How well do first-principles methods describe Sr2MnWO6 (P21/c)?

Highest zone-center phonon (calculated without LO-TO splitting). Calculations give 814 cm⁻¹ with r2SCAN+U. In the lab it is 830 cm⁻¹ (powder, Raman).

Volume. Calculations give 12.56 Å³/atom with DFT (PBEsol), 12.83 Å³/atom with r2SCAN+U+rVV10, 12.85 Å³/atom with r2SCAN meta-GGA, 12.91 Å³/atom with HSE06 hybrid DFT, 12.97 Å³/atom with r2SCAN+U and 13.12 Å³/atom with DFT (PBE). Experiment gives 12.92 Å³/atom (diffraction).

Curie-Weiss temperature. Calculations give -56 K with r2SCAN+U. Measurements give -71 K (double perovskite).